First-principles data

With LDA, we obtain for In3Te2 in R-3m (at 2 GPa) a near-Fermi-level density of states (DOS, window half-width ≈ 0.2 eV) of 0.334 states/eV per atom.

Calculations on InB₃P₄ in Cm with MS1 yield a near-Fermi-level density of states (DOS, window half-width ≈ 0.2 eV) of 0.197 states/eV per atom.

Calculations on Mg₄PdAg₂ in R3̄m with PBEsol yield a near-Fermi-level density of states (DOS, window half-width ≈ 0.2 eV) of 0.355 states/eV per atom, a modulus of rigidity (Hill average) of 28.06 GPa, a Young's modulus (Voigt–Reuss–Hill average) of 73.56 GPa, an elastic stiffness c11 of 106.7 GPa, an elastic stiffness c12 of 52.24 GPa and an elastic stiffness c13 of 42.07 GPa.

With LDA, we obtain for PbGe₃ in I4̄2d a near-Fermi-level density of states (DOS, window half-width ≈ 0.2 eV) of 0.098 states/eV per atom.

With vdW-DF, we obtain for RuIr in P-3m1 (-1% biaxial strain in the (0001) plane) (remark: doubtful: the average over energy may be far from the value at the Fermi level itself, and can even change the other way) a near-Fermi-level density of states (DOS, window half-width ≈ 0.2 eV) of 0.981 states/eV per atom.

Calculations on Fe3Sn in P63/mmc (+0.5% biaxial strain in the (10-10) plane) with HSE06 (remark: doubtful: the cells may differ in a second way, such as a distortion that only some of them made, so their differences needn't come from the stated change) yield a near-Fermi-level density of states (DOS, window half-width ≈ 0.2 eV) of 0.309 states/eV per atom, a spin polarization P close to the Fermi level of -21.25 %, a largest single-site spin moment (m_max) of 3.068 μ_B, a strain energy per atom of -0.410 meV per atom and an average in-plane stress (σxx + σyy)/2 (tensile > 0) of 0.258 GPa. Experiment gives unstrained Fe3Sn (P63/mmc) an ordered moment of 2.2 μB (for Fe, saturation magnetisation).

Calculations on LaIr₂Ga₂ in P4/nmm with r2SCAN yield a near-Fermi-level density of states (DOS, window half-width ≈ 0.2 eV) of 0.426 states/eV per atom.

With WC+SOC, we obtain for alpha-Ti in P6₃/mmc a near-Fermi-level density of states (DOS, window half-width ≈ 0.2 eV) of 1.168 states/eV per atom and an average Fermi velocity of 2.450 10⁵ m/s.

Calculations on CrCoCuCd in P4/nmm with r2SCAN yield a near-Fermi-level density of states (DOS, window half-width ≈ 0.2 eV) of 0.848 states/eV per atom, a spin polarization P close to the Fermi level of 44.57 % and a largest single-site spin moment (m_max) of 2.929 μ_B.

With WC, we obtain for Hf₃Zr₃PdSb₂ in P6̄2m a near-Fermi-level density of states (DOS, window half-width ≈ 0.2 eV) of 0.670 states/eV per atom.

Calculations on AlNbRu₄Co₂ in Pmm2 with r2SCAN yield a near-Fermi-level density of states (DOS, window half-width ≈ 0.2 eV) of 1.153 states/eV per atom.

With vdW-DF3-opt1, we obtain for CdSe2 in Fm-3m a near-Fermi-level density of states (DOS, window half-width ≈ 0.2 eV) of 0.754 states/eV per atom and an average Fermi velocity of 7.012 10⁵ m/s.

With LDA, we obtain for NiAuSn in I4/mmm a near-Fermi-level density of states (DOS, window half-width ≈ 0.2 eV) of 0.668 states/eV per atom.

With r2SCAN, we obtain for Ag₂AuSb₄ in C2/m (keeping the Ag₂AuIn₄ lattice) a near-Fermi-level density of states (DOS, window half-width ≈ 0.2 eV) of 0.447 states/eV per atom.

With vdW-DF-cx, we obtain for Zr₂AuAl₃ in R3̄m a near-Fermi-level density of states (DOS, window half-width ≈ 0.2 eV) of 0.729 states/eV per atom.

With r²SCAN+D3(BJ), we obtain for 3R-NbS₂ (uniaxial [112̄0] strain of +3%, laterally clamped) (remark: doubtful: the average over energy may be far from the value at the Fermi level itself, and can even change the other way) a near-Fermi-level density of states (DOS, window half-width ≈ 0.2 eV) of 0.958 states/eV per atom.

With LDA, we obtain for HfV₂NiSi₂ in R3̄m a near-Fermi-level density of states (DOS, window half-width ≈ 0.2 eV) of 1.116 states/eV per atom.

Calculations on TiS in P-6m2 with LAK yield a near-Fermi-level density of states (DOS, window half-width ≈ 0.2 eV) of 0.152 states/eV per atom and an average Fermi velocity of 2.467 10⁵ m/s.

With r2SCAN, we obtain for TiTaNiSi₃ in Amm2 a near-Fermi-level density of states (DOS, window half-width ≈ 0.2 eV) of 0.538 states/eV per atom.

Calculations on Ta₆FeP₂ in P6̄2m ([11̄00]–[112̄0] shear strain: +1.12%) with LDA yield a near-Fermi-level density of states (DOS, window half-width ≈ 0.2 eV) of 0.713 states/eV per atom.

With WC, we obtain for LaY4In5 in P4/mmm a near-Fermi-level density of states (DOS, window half-width ≈ 0.2 eV) of 0.561 states/eV per atom.

Calculations on Ta₅Nb₄ in Fmmm with LDA yield a near-Fermi-level density of states (DOS, window half-width ≈ 0.2 eV) of 1.422 states/eV per atom.

With PBEsol, we obtain for TiSi in Cmmm a near-Fermi-level density of states (DOS, window half-width ≈ 0.2 eV) of 0.570 states/eV per atom, an average Fermi velocity of 4.438 10⁵ m/s, a modulus of rigidity (Hill average) of 56.74 GPa, a Young's modulus (Voigt–Reuss–Hill average) of 150.5 GPa, a polycrystalline Poisson's ratio ν (Hill average) of 0.327 and a polycrystalline P-wave velocity of 7.034 km/s. Measurements on TiSi (Pnma) find a Young's modulus of 264 GPa (polycrystal, nanoindentation at 50 mN).

Calculations on NiSe₂ in R3̄m (keeping the NiS₂ lattice) with optB88-vdW yield a near-Fermi-level density of states (DOS, window half-width ≈ 0.2 eV) of 0.606 states/eV per atom and an average Fermi velocity of 4.186 10⁵ m/s.

With rev-vdW-DF2, we obtain for Hf₂Nb₂WC₅ in R3m (under biaxial strain of +1.6% in the (0001) plane) a near-Fermi-level density of states (DOS, window half-width ≈ 0.2 eV) of 0.277 states/eV per atom.

Calculations on CaCuOTe in P4/nmm with r²SCAN+D3(BJ) (remark: doubtful) yield a near-Fermi-level density of states (DOS, window half-width ≈ 0.2 eV) of 0.760 states/eV per atom.

Calculations on Ni₆ZnIn in P6̄m2 (FM spin arrangement) with r2SCAN yield a near-Fermi-level density of states (DOS, window half-width ≈ 0.2 eV) of 0.832 states/eV per atom, a spin polarization P close to the Fermi level of -64.18 % and a largest single-site spin moment (m_max) of 0.440 μ_B.

With r2SCAN, we obtain for ScHfP2 in P4/mmm a near-Fermi-level density of states (DOS, window half-width ≈ 0.2 eV) of 0.305 states/eV per atom and an average Fermi velocity of 7.884 10⁵ m/s.

With TASK, we obtain for ReW₂S₂Se₄ in P3m1 (keeping the ReTi₂S₂Se₄ lattice) a near-Fermi-level density of states (DOS, window half-width ≈ 0.2 eV) of 0.169 states/eV per atom.

With OFR2, we obtain for CoPt6In in P4/mmm (+1% biaxial strain in the (001) plane) (remark: not the ground state) a near-Fermi-level density of states (DOS, window half-width ≈ 0.2 eV) of 1.062 states/eV per atom, a spin polarization P close to the Fermi level of -14.62 %, a largest single-site spin moment (m_max) of 2.128 μ_B, a strain energy per atom of 2.408 meV per atom and an average in-plane stress (σxx + σyy)/2 (tensile > 0) of 2.408 GPa.

With N12, we obtain for HfZrAg in P4/nmm a near-Fermi-level density of states (DOS, window half-width ≈ 0.2 eV) of 0.617 states/eV per atom, a modulus of rigidity (Hill average) of 45.67 GPa, a Young's modulus (Voigt–Reuss–Hill average) of 120.7 GPa, an elastic stiffness c11 of 181.1 GPa, an elastic stiffness c12 of 52.42 GPa and an elastic stiffness c13 of 101.2 GPa.

With vdW-DF3-opt2, we obtain for ScZr₄TiSi₄ in P4/m a near-Fermi-level density of states (DOS, window half-width ≈ 0.2 eV) of 0.987 states/eV per atom.